When MoO3 (P63/m, No. 176) is calculated with r2SCAN, the highest Γ-point phonon frequency without LO–TO splitting is 1046 cm-1, the dS/dΩ of the strongest Raman line within 120–400 cm⁻¹ is 242.3 10⁻⁹ per cm and steradian, the fraction of the full spectrum's integrated Raman intensity due to the strongest line from 120 to 400 cm⁻¹ is 9 % and the total Raman efficiency S_tot in the 120–400 cm⁻¹ window without LO lines is 967.2 10⁻⁹ per cm and steradian. Experimentally, MoO3 (orthorhombic alpha, Pnma) has a highest zone-centre phonon of 996 cm⁻¹ (300 K, micro-Raman). When InGaF6 (Fm-3m) is calculated with HSE06, the calculated electronic band gap is 6.59 eV.